Computed values

trigonal Ga2SiN3 [No. 157] by r2SCAN => cell volume per atom 11.1 A^3/atom
YInHfTe5 [P-1] by r2SCAN+rVV10 => cell volume per atom 33.9 A^3/atom
hexagonal BiHg3Se4I [No. 186] by r2SCAN => cell volume per atom 31.3 A^3/atom
SrCu4As2 [R-3m] by r2SCAN => cell volume per atom 16.8 A^3/atom [observed: volume 17.08 Å³/atom (diffraction)]
orthorhombic CaSn2O4 [No. 74] by r2SCAN => cell volume per atom 15.4 A^3/atom
triclinic Cu2GeO5 [No. 2] by r2SCAN => cell volume per atom 10.3 A^3/atom
orthorhombic In4Si [No. 63] by r2SCAN => cell volume per atom 25.4 A^3/atom
monoclinic Mo2CoAs3 [No. 12] by r2SCAN+rVV10 => cell volume per atom 15.9 A^3/atom